Simulation summary

At the rev-vdW-DF2 level, SnGeSbP in P4mm shows an average volume per atom of 24.3 Å3/atom.

According to DFT (r2SCAN), Ta3W2B in Cmcm, orthorhombic has an average volume per atom of 15.0 Å3/atom.

According to r2SCAN+U, LaCu2O4 in I41/a has an average volume per atom of 12.1 Å3/atom.

When Co2V2O7 (P21/c) is measured, the volume is 11.71 Å³/atom (diffraction). According to r2SCAN+U, cobalt pyrovanadate in P2_1/c, monoclinic has an average volume per atom of 11.7 Å3/atom.

At the DFT (r2SCAN) level, HfB2O5 in P4/nbm, tetragonal shows an average volume per atom of 10.0 Å3/atom.

In the lab, Ta2Te3 (C2/m) shows a volume of 25.83 Å³/atom (diffraction). At the rev-vdW-DF2 level, Ta2Te3 in C2/m, monoclinic shows an average volume per atom of 26.2 Å3/atom.

At the r2SCANh level, KBiTa4O4F16 in Pnn2, orthorhombic shows an average volume per atom of 16.6 Å3/atom.

According to DFT (r2SCAN), ScTeS in Immm, orthorhombic has an average volume per atom of 23.6 Å3/atom.

At the DFT (r2SCAN) level, Pt2Al in Fm-3m, cubic shows an average volume per atom of 16.1 Å3/atom.

At the DFT (r2SCAN) level, Ca6La6ScGa6Al6Hf6SbO48 in P1, triclinic shows an average volume per atom of 12.9 Å3/atom.

At the DFT (r2SCAN) level, ScHf2Ir2PtSnBiTe in Imm2 shows an average volume per atom of 21.5 Å3/atom.

At the r2SCAN+rVV10 level, lead diselenide in P-3m1, trigonal shows an average volume per atom of 25.9 Å3/atom.

According to r2SCAN+U, V2Si3O9 in P321, trigonal has an average volume per atom of 13.4 Å3/atom.

At the r2SCAN+rVV10 level, Zr2CS2 in P-3m1, trigonal shows an average volume per atom of 18.5 Å3/atom.

According to r2SCAN+U, AlMo(BO3)2 in R-3, rhombohedral has an average volume per atom of 9.0 Å3/atom.

According to r2SCAN+rVV10, GaPSe2S2 in C2, monoclinic has an average volume per atom of 24.0 Å3/atom.